{"formula": "Al2GaP3", "sg": "Cmc21", "xc": "PET-OMat-S (machine-learned potential)", "average volume per atom [Å3/atom]": 20.9}
{"formula": "YAlSc2In2N6", "sg": "No. 5", "xc": "PBE", "average volume per atom [Å3/atom]": 12.1}
{"formula": "ordered In0.25Ga0.75Sb", "sg": "No. 38", "xc": "r²SCAN", "average volume per atom [Å3/atom]": 30.5}
{"formula": "Mg8As4BrCl3", "sg": "No. 166", "xc": "PBE", "average volume per atom [Å3/atom]": 22.4}
{"formula": "NbRu2Al", "sg": "Fm-3m", "xc": "PET-OMat-S (machine-learned potential)", "average volume per atom [Å3/atom]": 14.9, "experiment": "volume 14.43 Å³/atom (diffraction)"}
{"formula": "MgSc2N2F2", "sg": "No. 216", "xc": "SevenNet-0 (machine-learned potential)", "average volume per atom [Å3/atom]": 13.7}
{"formula": "SnSiO4", "sg": "Pmn21", "xc": "MACE-MPA-0 (machine-learned potential)", "average volume per atom [Å3/atom]": 10.2}
{"formula": "SnGe2", "sg": "No. 164", "xc": "PBE", "average volume per atom [Å3/atom]": 28.1}
{"formula": "beta′-MgAg", "xc": "r²SCAN", "average volume per atom [Å3/atom]": 17.9, "experiment": "volume 16.85 Å³/atom (diffraction)"}
{"formula": "Ba3Ta2O8", "sg": "No. 166", "xc": "PBEsol", "average volume per atom [Å3/atom]": 17.3}
{"formula": "NaSi2N3", "sg": "No. 36", "xc": "PBEsol", "average volume per atom [Å3/atom]": 10.6, "experiment": "volume 10.59 Å³/atom (293 K, diffraction)"}
{"formula": "CoPd2Ni3", "sg": "No. 38", "xc": "EAM (force field)", "average volume per atom [Å3/atom]": 12.4}
{"formula": "In4AlP4As", "sg": "No. 8", "xc": "PBEsol", "average volume per atom [Å3/atom]": 24.8}
{"formula": "MnFePdNi5", "sg": "P4/mmm", "xc": "PET-OMat-S (machine-learned potential)", "average volume per atom [Å3/atom]": 11.8}
{"formula": "ordered Si0.75Ge0.25", "sg": "No. 115", "xc": "MACE-MPA-0 (machine-learned potential)", "average volume per atom [Å3/atom]": 21.1}
{"formula": "Pb3S2Se", "sg": "No. 164", "xc": "PBEsol", "average volume per atom [Å3/atom]": 26.6}
{"formula": "TiS2 (titanium disulfide)", "sg": "No. 136", "xc": "SevenNet-l3i5 (machine-learned potential)", "average volume per atom [Å3/atom]": 19.9, "experiment": "TiS2 (C2/m): volume 39.12 Å³/atom (diffraction)"}
{"formula": "Ga4YInAl4N10", "sg": "Pm", "xc": "SevenNet-0 (machine-learned potential)", "average volume per atom [Å3/atom]": 10.0}
{"formula": "HfSiO4", "sg": "I41/amd", "xc": "PBE", "average volume per atom [Å3/atom]": 11.1, "experiment": "volume 10.73 Å³/atom (diffraction)"}
{"formula": "KBi2", "sg": "No. 141", "xc": "PBEsol", "average volume per atom [Å3/atom]": 35.0}
{"formula": "Cs2SiAs2", "sg": "No. 72", "xc": "MACE-MPA-0 (machine-learned potential)", "average volume per atom [Å3/atom]": 35.7, "experiment": "volume 35.06 Å³/atom (diffraction)"}
{"formula": "zincblende indium arsenide", "xc": "CHGNet 0.3.0 (machine-learned potential)", "average volume per atom [Å3/atom]": 29.6, "experiment": "volume 27.79 Å³/atom (diffraction)"}
{"formula": "ordered Ga0.8Al0.2P", "sg": "No. 160", "xc": "LDA", "average volume per atom [Å3/atom]": 19.7}
{"formula": "Nb3WO8", "sg": "C2/m", "xc": "PBEsol", "average volume per atom [Å3/atom]": 11.5}
{"formula": "Co3NiSi8", "sg": "No. 221", "xc": "PET-OMat-S (machine-learned potential)", "average volume per atom [Å3/atom]": 12.8}
{"formula": "Ta3Cu", "sg": "No. 221", "xc": "PBEsol", "average volume per atom [Å3/atom]": 16.3}
{"formula": "β-antimony tetroxide", "xc": "SevenNet-l3i5 (machine-learned potential)", "average volume per atom [Å3/atom]": 13.7, "experiment": "volume 12.66 Å³/atom (diffraction)"}
{"formula": "LiRh2As", "sg": "No. 225", "xc": "PBEsol", "average volume per atom [Å3/atom]": 12.5}
{"formula": "rocksalt zirconium nitride", "xc": "PBE", "average volume per atom [Å3/atom]": 12.2, "experiment": "volume 11.99 Å³/atom (diffraction)"}
{"formula": "TiAu2", "sg": "I4/mmm", "xc": "PBEsol", "average volume per atom [Å3/atom]": 16.4, "experiment": "volume 16.74 Å³/atom (diffraction)"}
{"formula": "ordered Mg0.25Zn0.75O", "sg": "No. 156", "xc": "r2SCAN+rVV10", "average volume per atom [Å3/atom]": 11.7}
{"formula": "Fe2Co2Ni3Pt", "sg": "No. 107", "xc": "EAM (force field)", "average volume per atom [Å3/atom]": 11.4}